First-principles data

M06-SX gives BaSe₂S (space group P4̄2₁m, No. 113) a theoretical Eg of 2.32 eV.
r²SCAN0 predicts that H4MnAs3NS6 (space group R3) (+1.5% biaxial strain in the (0001) plane) has a maximum site-projected spin moment of 4.611 Bohr magnetons.
DFT-PBEsol gives V₃Zn₂ (space group I4/mmm, No. 139) (uniaxial strain ε = +1.5% along [110]) a volume of 13.0 A^3/atom.
CHGNet 0.3.0 (machine-learned potential) gives Zr5Te4 (space group I4/m) (+3% uniaxial strain along [100]) a volume of 26.0 A^3/atom. As measured, unstrained Zr5Te4 (I4/m) has a volume of 24.74 Å³/atom (293 K, diffraction).
r²SCAN+rVV10 gives TiNi₅ (space group P6₃/mmc, No. 194) a density of states within about 0.4 eV of the Fermi energy of 1.193 states/eV per atom and an energy difference ΔE with respect to the Cmmm phase of 115.0 meV/atom.
HSE06+D3 predicts that C6Al2Cl10N2S4 (space group P-1) (at 1.5 GPa) has a volume of 20.5 A^3/atom. Experiment gives C6Al2Cl10N2S4 (P-1) at ambient pressure a volume of 22.63 Å³/atom (293 K, diffraction).
TASK predicts that Zr₂Ta₂C₃ (space group C2/m, No. 12) (+4.5% [001]/[010] shear strain) has a density of states within about 0.2 eV of the Fermi energy of 0.268 states/eV per atom.
PBEsol+U predicts that Ga2CrTeO8 (space group Cmmm) (+2.4% biaxial strain in the (001) plane) has a maximum site-projected spin moment of 2.073 Bohr magnetons.